DFT results

Q: What does DFT-HSE06 give for Rb2PoCl6 [I4/m]?
A: The E_f is -1.42 eV/atom.

Task: estimate the DFT-r2SCAN result for Al3CuP2Te2 [P-4m2, tetragonal].
Answer: average volume per atom 23.7 Å^3/atom

Task: estimate the rVV10 result for W2V2O11 [R-3m, rhombohedral].
Answer: lowest zone-center optical phonon frequency (negative if imaginary) -461.9 cm⁻¹

Q: What does DFT (LDA) give for MgSc2Cd [Fm-3m]?
A: The N(E) within ~0.2 eV of E_F is 1.139 states/eV per atom and the average band velocity magnitude at E_F is 2.205 10⁵ m/s.

Task: estimate the BLYP result for SrNiAuZn [R3m] (remark: without LO-TO splitting).
Answer: highest optical phonon frequency at Γ 195 cm⁻¹

Task: estimate the DFT-r2SCAN result for ZnSrSi [P63/mmc, hexagonal] (remark: doubtful).
Answer: room-temperature resistivity 76.1 μΩ cm

Q: What does DFT-PBEsol give for Ba2Sb2O7 [Imma, orthorhombic]?
A: The average volume per atom is 14.8 Å^3/atom.

Task: estimate the WC result for SnPt2Rh [P4/mmm, tetragonal] (ε_[110] = -2.4%, uniaxial).
Answer: calculated E_gap 0.00 eV

Task: estimate the DFT-PBEsol result for K4HClBr2 [P2/m, monoclinic] (+1.5% biaxial strain parallel to (001)).
Answer: strain-induced change in total energy 1.022 meV per atom and mean biaxial stress (tension positive) 0.345 GPa

Q: What does r2SCAN+rVV10 give for Zr3TaSi4Te4 [I4mm]?
A: The average volume per atom is 22.2 Å^3/atom.

Task: estimate the DFT-HSE06 result for Ti2BP [P63/mmc, hexagonal].
Answer: bulk modulus K 171 GPa

In experiments on CaNb2O6 (Pbcn), the refractive index is 2.1 (along b, immersion in S-Se melts).
Q: What does DFT-r2SCAN give for calcium metaniobate [C2/m, monoclinic]?
A: The average ε_∞ is 3.962 and the directionally averaged long-wavelength refractive index is 1.990.

As measured, unstrained ScSbNi2O6 (R3) has a highest zone-centre phonon of 723 cm⁻¹ (polycrystal, unpolarised Raman).
Q: What does DFT-HSE06 give for ScSbNi2O6 [R3] (-0.5% biaxial strain in the (11-20) plane) (remark: not the ground state; without LO-TO splitting)?
A: The highest optical phonon frequency at Γ is 732 cm⁻¹.

Task: estimate the DFT-PBEsol result for ZrZnIn2N4 [Pm, monoclinic].
Answer: average volume per atom 14.5 Å^3/atom

Task: estimate the BEEF-vdW result for Mg2ScSn [P4/mmm] (at 2 GPa).
Answer: lowest zone-center optical phonon frequency (negative if imaginary) 147.1 cm⁻¹

Q: What does DFT-r2SCAN give for V2GeN [P63/mmc, hexagonal] (at the lattice parameters of Ti2GeN) (remark: without LO-TO splitting)?
A: The highest optical phonon frequency at Γ is 543 cm⁻¹.

Task: estimate the DFT-r2SCAN result for ZnY4Si3 [P4/mmm, tetragonal] (at the lattice parameters of Y4ZnGa3).
Answer: ⟨d_NN⟩ 3.078 angstrom and Si-site bond length averaged over the 8 nearest neighbours 3.080 angstrom

Task: estimate the DFT-HSE06 result for RuTa5 [Cmmm, orthorhombic] (ε_[100] = +4.5%, uniaxial).
Answer: calculated E_gap 0.00 eV

Experiment gives LiNbO3 (R3c) a volume of 10.62 Å³/atom (300 K, diffraction).
Task: estimate the DFT-HSE06 result for LiNbO3 [P4mm].
Answer: average volume per atom 12.4 Å^3/atom

Q: What does DFT-r2SCAN give for VLa2CdO6 [R-3, rhombohedral]?
A: The average volume per atom is 13.1 Å^3/atom.

Task: estimate the DFT-r2SCAN result for InGaN2 [Pmc21] (remark: without LO-TO splitting).
Answer: highest optical phonon frequency at Γ 662 cm⁻¹

Q: What does PET-MAD-S 1.6 (machine-learned potential) give for La3KCs2TeSe5 [Cm, monoclinic]?
A: The Hill-averaged shear modulus G_H is 19.83 GPa, the Hill-averaged Young's modulus is 49.43 GPa, the highest Gamma-point phonon wavenumber of the calculated cell is 156.5 cm⁻¹, the mixing enthalpy with respect to C2/m Cs2KLa3Te6 and C2/m Cs2KLa3Se6 is 2.924 meV per atom, the isotropic Poisson ratio (VRH) is 0.246 and the aggregate compressional wave velocity V_P is 3.517 km s⁻¹.

Task: estimate the DFT-r2SCAN result for Cr2MnSe4 [P-1, triclinic] (remark: doubtful).
Answer: Debye temperature Θ_D from the average sound velocity 309.8 K

Task: estimate the DFT-PBEsol result for Ru5NiCo2 [I4/mmm, tetragonal].
Answer: lowest zone-center optical phonon frequency (negative if imaginary) 130.1 cm⁻¹